r²SCAN gives Ni4PtGa [Imma] a V/N of 11.9 Å³ per atom.
r2SCAN+rVV10 gives NaLiCaI4 [Imma] a V/N of 36.3 Å³ per atom.
r2SCAN+U gives Sr2CoPtO6 [P-1] a V/N of 12.1 Å³ per atom.
r2SCAN+rVV10 gives orthorhombic La₂AgScTe₅ [Cmc2₁] a V/N of 30.0 Å³ per atom.
r2SCAN+rVV10 gives Sr8AuAs5 [I-4] a V/N of 30.0 Å³ per atom.
r²SCAN predicts that monoclinic ScTi₅C₆ [C2/m] has a V/N of 10.5 Å³ per atom.
r2SCAN+U+rVV10 predicts that monoclinic MnFeBr₄ [C2/m] has a V/N of 26.2 Å³ per atom.
r²SCAN gives monoclinic La₆MgZn₃ [P2₁/m] a V/N of 29.0 Å³ per atom.
r²SCAN gives orthorhombic HfCuSi [Pnma] a V/N of 15.0 Å³ per atom.
r²SCAN predicts that monoclinic Ba₄AuSn [C2/c] has a V/N of 45.4 Å³ per atom.
r²SCAN predicts that Ni3Pt2Cu3 [Pmmm] has a V/N of 12.2 Å³ per atom.
r²SCAN gives rhombohedral Ti₂NbMo₂ [R3̄m] a V/N of 16.4 Å³ per atom.
r²SCAN gives orthorhombic V₁₂CoSi₃ [Pmmm] a V/N of 12.6 Å³ per atom.
r2SCAN+rVV10 gives triclinic C₂₆H₂₀B₂F₈N₈Pd [P1̄] a V/N of 9.7 Å³ per atom.
In the lab, ThCr2B6 (Immm) shows a volume of 9.67 Å³/atom (diffraction). r²SCAN gives orthorhombic ThCr₂B₆ [Immm] a V/N of 9.4 Å³ per atom.
r²SCAN predicts that Ru5AuAl6 [Immm] has a V/N of 13.5 Å³ per atom.
r²SCAN predicts that orthorhombic Mg₃PtAg [Cmcm] has a V/N of 17.6 Å³ per atom.
r²SCAN gives tetragonal La₂RhGa₇ [P4̄m2] a V/N of 19.7 Å³ per atom.
r2SCAN+rVV10 predicts that orthorhombic TlIn₃Br₄ [Cmmm] has a V/N of 35.4 Å³ per atom.
r²SCAN predicts that tetragonal Ce₈Gd₂O₁₉ [P4̄m2] has a V/N of 13.9 Å³ per atom.
r²SCAN predicts that La3Ni6Zn2 [Im-3m] has a V/N of 17.0 Å³ per atom.
r²SCAN gives triclinic NaSc₃(H₂PO₃)₆(HPO₃)₂ [P1̄] a V/N of 11.5 Å³ per atom.
r²SCAN predicts that monoclinic Hf₂Pd₃Zn₂ [C2/m] has a V/N of 16.8 Å³ per atom.
r²SCAN gives tetragonal MoPd₉Au₂ [P4/mmm] a V/N of 15.3 Å³ per atom.
Experiment gives Pd(NH3)4Cl2·4NH3 (P21/c) a volume of 9.56 Å³/atom (123 K, diffraction). r2SCAN+rVV10 gives monoclinic Pd(NH₃)₄Cl₂·4NH₃ [P2₁/c] a V/N of 9.2 Å³ per atom.
r²SCAN predicts that orthorhombic Pt₂AgB [Cmcm] has a V/N of 13.8 Å³ per atom.
r²SCAN gives orthorhombic MgPdAu [Cmcm] a V/N of 16.4 Å³ per atom.
r2SCAN+rVV10 predicts that NH4H2PO3 [P21/c] has a V/N of 8.4 Å³ per atom.
r²SCAN predicts that orthorhombic Y₂Si₃ [Cmcm] has a V/N of 20.0 Å³ per atom.
r²SCAN gives Cu7Zn4Al [P-1] a V/N of 12.3 Å³ per atom.
r²SCAN gives Ce2Pd4In5 [P21/m] a V/N of 21.3 Å³ per atom.
r²SCAN gives rhombohedral BaCaPdAg [R3m] a V/N of 30.0 Å³ per atom.